Computed values

Calculations on Fe₅Co₃ (R32) with r2SCAN+rVV10 yield a magnetic moment of 2.39 μB/atom. Calculations on ordered Ba₀.₅Ca₀.₅ (P6₃/mmc) with r2SCAN yield a density of 2.796 g/cm³, a mean distance to the nearest neighbour of 4.188 Å, a lattice constant a of 4.188 Å, a lattice constant c of 13.88 Å and a mean distance from the Ca site to its 12 nearest neighbours of 4.208 Å. Calculations on zinc-blende InSb (F-43m) (+3.6% uniaxial strain along [110]) with HISS+SOC yield a calculated smallest direct gap of 0.284 eV, an energy relative to the unstrained cell of 10.57 meV/atom and a uniaxial stress, positive in tension of 2.685 GPa. Experimentally, unstrained InSb (F-43m) has a band gap of 0.16 eV. With WC, we obtain for Pt₂AuZn₃ (P4/mmm) (under 4.5 GPa pressure) a density of states within about 0.2 eV of the Fermi level of 0.262 states/eV per atom. Calculations on MgAl₂Se₄ (I4̄2m) with LDA yield a shear modulus (Hill average) of 19.23 GPa, a Young's modulus (Hill average) of 50.10 GPa, an elastic constant C11 of 64.41 GPa, an elastic constant C12 of 49.87 GPa and an elastic constant C13 of 27.90 GPa. With LDA, we obtain for Ti₃CuZn₂ (P4mm) a magnetic moment of 0.00 μB/atom. With MVS, we obtain for Rb₂CAs₂ (C2/m) (remark: doubtful) a hole mass (harmonic mean over directions) of 1.604 m_e. Calculations on sodium fluoride (NaF) (I4/mmm) with rVV10 yield a lowest optical phonon at the zone centre (negative if imaginary) of 99.30 cm⁻¹. With PBEsol, we obtain for fluorite calcium fluoride (+1.12% [110]/[001] shear strain) (remark: without LO-TO splitting) a highest zone-center phonon of 320 cm-1. As measured, unstrained CaF2 (fluorite, Fm-3m) has a highest zone-centre phonon of 320 cm⁻¹ (Raman spectroscopy). Calculations on ZrAuZn (I4mm) with SevenNet-0 (machine-learned potential) (remark: doubtful: it relaxed to a cell whose proportions differ from the given one's by over 8%) yield a formation energy of -0.45 eV/atom. Calculations on KCuTe (P6₃/mmc) with PET-OMAD-S (machine-learned potential) yield a volume of 28.0 Å³/atom. Measurements on KCuTe (P63/mmc) find a volume of 28.57 Å³/atom (diffraction). With HSE12s, we obtain for Sr₂Ni₂SiGe₅ (Amm2) a volume of 18.5 Å³/atom. Calculations on Zn₂LaSi₂ (P4/mmm) with PET-OMAD-S (machine-learned potential) yield a bulk modulus of 83 GPa. With MACE-MPA-0 (machine-learned potential), we obtain for Nb₂MoNi (P4/mmm) a bulk modulus of 187 GPa. With PET-OMat-S (machine-learned potential), we obtain for AuGaSe₂ (P4₂/m) (biaxially strained by +2% in the (110) plane) a volume of 35.2 Å³/atom. With PBEsol, we obtain for AuAl (Pm-3m) a calculated band gap of 0.00 eV. In experiments on AuAl (phase not stated), the band gap is 0 eV (metallic, no gap).